With r2SCAN+rVV10, we obtain for a free-standing 2D crystal of CdAt2 in R-3m, rhombohedral (4L) a harmonic mean of the directional hole effective masses of 0.533 mₑ. Calculations on a neutral Ga-on-Te antisite in a sheet of Ga2TeSe (32-atom cell) with r2SCAN+D3(BJ) (remark: doubtful) yield an EA of 4.8 eV. With DFT-PBEsol, we obtain for a neutral rhodium monovacancy in ZrIrRhIn in I-4m2, tetragonal (32-atom simulation cell) a density of states within about 0.4 eV of the Fermi energy of 0.374 states/eV per atom. Calculations on Sc4CP2 in Pbam, orthorhombic with vdW-DF3-opt2 yield a density of states within about 0.4 eV of the Fermi energy of 0.649 states/eV per atom. Calculations on TaTiVSnS8 in P2/m, monoclinic with BEEF-vdW yield a density of states within about 0.4 eV of the Fermi energy of 0.337 states/eV per atom, a degree of spin polarisation around EF of 58.50 %, a largest atomic spin magnetic moment of 1.570 μB and an excess enthalpy over a mechanical mixture of P2/m TaV2SnS8 and P2/m TaTi2SnS8 of -1.879 meV per atom. Calculations on YbNi2Si2(100) in I4/mmm, tetragonal (5.8-Å-thick slab) with DFT-PBEsol yield a surface energy γ of 1.9 J/m^2. Calculations on a neutral Si vacancy (12-fold site) in Ti2MoC2Si in P3m1 (48-atom cell) with DFT-r2SCAN yield a density of states within about 0.4 eV of the Fermi energy of 0.421 states/eV per atom. Calculations on magnesium dicarbide in P42/mnm, tetragonal with DFT-r2SCAN yield a lattice constant a of 3.932 Å and a c-axis lattice parameter of 4.921 Å. Experimentally, it has a = 3.934, c = 5.021 Å (powder, diffraction). With DFT-r2SCAN, we obtain for Na3LuCl6(11-20) in R-3, rhombohedral (14.0-Å-thick slab) (remark: doubtful: it includes the strain energy of another functional's geometry) a surface energy γ of 0.3 J/m^2. Calculations on Pt3AuZn4(110) in P4/mmm, tetragonal (8.1-Å-thick slab) with r2SCAN+SOC yield a density of states within about 0.2 eV of the Fermi energy of 0.364 states/eV per atom. Calculations on a free-standing 2D crystal of WMo2Se6 in Cm, monoclinic (1 monolayer) with rev-vdW-DF2 yield an EA of 3.9 eV. Calculations on NbTi2C3(10-10) in P-3m1, trigonal (10.7-Å-thick slab) with rev-vdW-DF2 yield a workfunction of 4.2 eV. With DFT (LDA), we obtain for a neutral barium monovacancy in Ba2AgGa4Ge3 in P-4m2, tetragonal (30 atoms per supercell, pure elements as reference) (remark: doubtful: it includes the strain energy of another functional's geometry) a defect formation energy of 3.5 eV. With DFT-PBEsol, we obtain for a neutral germanium monovacancy (site 3 of 7) in ordered Sn0.5Ge0.5 in R3m, rhombohedral (Ge-rich environment, 42 atoms per supercell) a defect formation energy of 1.3 eV. With DFT-r2SCAN, we obtain for MgHfRh4Zn2 in P4/mmm, tetragonal a density of states within about 0.4 eV of the Fermi energy of 0.371 states/eV per atom. Calculations on WMoSe2Te2 in Cm with MACE-MPA-0+D3(BJ) (machine-learned potential) yield an average volume per atom of 23 Å³ per atom.